Simulation summary

At the MACE-MPA-0 (machine-learned potential) level, tetragonal Ag₅Hf (P4/mmm) shows a mean atomic volume of 18.7 Å^3/atom.

At the r²SCAN level, InAl3P3Bi (P3m1) shows a mean atomic volume of 24.4 Å^3/atom.

At the HSE06 level, orthorhombic NbTaMo₂C₄ (Pmmm) shows a mean atomic volume of 10.6 Å^3/atom.

According to r²SCAN, trigonal Cd₂NaCsP₂ (P-3m1) has a mean atomic volume of 27.0 Å^3/atom.

At the HSE06+D3 level, CuAu-ordered AlCuSe₂ (-0.8% [110] uniaxial strain) shows a mean atomic volume of 21.5 Å^3/atom. As measured, unstrained AlCuSe2 (I-42d) has a volume of 21.54 Å³/atom (diffraction).

At the r²SCAN level, rhombohedral AlSc₂YN₄ (R-3m) (biaxial ε_∥ = -1.6%, (10-10) plane) shows a mean atomic volume of 11.2 Å^3/atom.

At the SOGGA level, cubic inverse perovskite Sr₃GeO shows a mean atomic volume of 25.0 Å^3/atom. In experiments on Sr3GeO (Pnma), the volume is 25.73 Å³/atom (diffraction).

At the HSE06 level, tetragonal Ru₃Ir₅ (P4/mmm) shows a mean atomic volume of 13.7 Å^3/atom.

At the r2SCAN+D3(BJ) level, orthorhombic LuFBr₂ (Immm) shows a mean atomic volume of 27.3 Å^3/atom.

According to SevenNet-0 (machine-learned potential), monoclinic Ge₇Sn (Cm) has a mean atomic volume of 25.3 Å^3/atom.

According to MACE-MPA-0+D3(BJ) (machine-learned potential), kesterite Cu2ZnGeS4 (I-4) (+3% biaxial strain in the (110) plane) has a mean atomic volume of 19.0 Å^3/atom.

At the WC level, tetragonal ScMgNO (P4/mmm) (at p = 12 GPa) shows a mean atomic volume of 9.9 Å^3/atom.